{"formula": "wurtzite ZnO", "sg": "P6_3mc, hexagonal", "xc": "HSE06@PBE", "computed band gap [eV]": 2.45, "measured": "band gap = 3.4 eV"}
{"formula": "MgZnW2O8", "sg": "P2, monoclinic", "case": "at 12 GPa", "xc": "B3LYP", "computed band gap [eV]": 4.76}
{"formula": "wurtzite BP", "sg": "P6_3mc, hexagonal", "case": "+1% biaxial strain in the (0001) plane", "xc": "GW (G0W0 from PBE)", "computed band gap [eV]": 1.82, "measured": "unstrained BP (F-43m): band gap = 2.0 eV (300 K)"}
{"formula": "NbWO4", "sg": "Cmmm, orthorhombic", "case": "+1.6% biaxial strain in the (001) plane", "xc": "PW91", "computed band gap [eV]": 0.00}
{"formula": "Cu3Sb", "sg": "Pmmn, orthorhombic", "case": "on the lattice of Ni3Sb", "xc": "PBE", "computed band gap [eV]": 0.00}
{"formula": "SrMgS2", "sg": "R-3m", "xc": "LAK", "computed band gap [eV]": 3.36}
{"formula": "Ge4SSe3", "sg": "Pm", "case": "-3% biaxial strain in the (001) plane", "xc": "GLLB-SC", "computed band gap [eV]": 0.47, "measured": "GeS0.25Se0.75 (alloy, Pnma): band gap = 1.27 eV (nanostructure, diffuse reflectance)"}
{"formula": "Mn6AlSi", "sg": "Pm-3, cubic", "xc": "PBE", "computed band gap [eV]": 0.00}
{"formula": "ε-InSe", "case": "-2% biaxial strain in the (0001) plane", "xc": "B3PW91", "computed band gap [eV]": 1.76, "measured": "unstrained InSe (P-6m2): band gap = 1.31 eV (4 K, near-band-edge photoluminescence peak)"}
{"formula": "GeSb2SeTe3", "case": "2D sheet, +3.6% uniaxial strain in its plane, at right angles to a shortest lattice vector", "xc": "GLLB-SC", "computed band gap [eV]": 0.79}
{"formula": "WMoS4", "sg": "P-3m1", "case": "-3% biaxial strain in the (0001) plane, other dimensions held", "xc": "GLLB-SC", "computed band gap [eV]": 1.23, "measured": "unstrained WMoS4 (alloy, P63/mmc): band gap = 1.4 eV (photoluminescence at ambient conditions)"}
{"formula": "Al3B5N8", "sg": "Pmm2, orthorhombic", "case": "at 4 GPa", "xc": "PBE", "computed band gap [eV]": 2.39}
{"formula": "SnGeC14", "sg": "P-4m2", "xc": "GFN1-xTB (tight binding)", "computed band gap [eV]": 3.69}
{"formula": "Sr3P4", "sg": "Fdd2", "xc": "HSE06@PBE", "computed band gap [eV]": 1.54}
{"formula": "AlNb3", "sg": "Fm-3m, cubic", "case": "on the lattice of AlW3", "xc": "r²SCAN", "computed band gap [eV]": 0.00, "measured": "unstrained AlNb3 (phase not stated): band gap = 0 eV (a metal, no gap)"}
{"formula": "TiO2", "sg": "P3_221, trigonal", "case": "-0.8% uniaxial strain along [1-100]", "xc": "RPBE", "computed band gap [eV]": 3.48, "measured": "unstrained TiO2 (phase not stated): band gap = 3.2 eV"}